Calculated properties

DFT-PBEsol gives Ga2AsPS6Se2 (P1, triclinic) a bulk modulus of 22 GPa.
SevenNet-l3i5 (machine-learned potential) gives Li2Cd2PSb (R3m, rhombohedral) a bulk modulus of 41 GPa.
PET-OMAD-S+D3(BJ) (machine-learned potential) gives GaAl5N6 (P31m) a bulk modulus of 199 GPa.
PET-OMat-S (machine-learned potential) predicts that InB3N4 (P-4m2, tetragonal) has a bulk modulus of 274 GPa.
HISS+SOC gives BaSrTe2O8 (R-3, rhombohedral) a bulk modulus of 38 GPa.
DFT-PBEsol predicts that Mn2N (Pnnm, orthorhombic) has a bulk modulus of 237 GPa.
PET-MAD-S 1.6 (machine-learned potential) predicts that TaNbMoP3 (R3, rhombohedral) has a bulk modulus of 174 GPa.
Measurements on YPO4 (I41/amd) find a bulk modulus of 132 GPa (zircon, ultrasound). DFT-r2SCAN predicts that xenotime YPO4 (I41/amd) has a bulk modulus of 151 GPa.
PET-OMat-S (machine-learned potential) gives IrPtGeSi (Pmn2_1, orthorhombic) a bulk modulus of 180 GPa.
SevenNet-l3i5 (machine-learned potential) gives Mg4Cu3Ga (P4/mmm, tetragonal) a bulk modulus of 64 GPa.
PET-MAD-S 1.6 (machine-learned potential) gives In3GaAlAs5 (R3m, rhombohedral) a bulk modulus of 60 GPa.
PET-OMat-S (machine-learned potential) gives YIrH6 (R-3m) a bulk modulus of 74 GPa.
PET-OMAD-S (machine-learned potential) gives Ga2AlN2P (Cm, monoclinic) a bulk modulus of 138 GPa.
DFT-PBEsol predicts that Na2SrI4 (C2/m) has a bulk modulus of 12 GPa.
DFT-PBEsol gives LiCd2AlSe4 (I-4, tetragonal) a bulk modulus of 45 GPa.
DFT-PBEsol gives ScAu2Sn (P4/mmm, tetragonal) a bulk modulus of 114 GPa.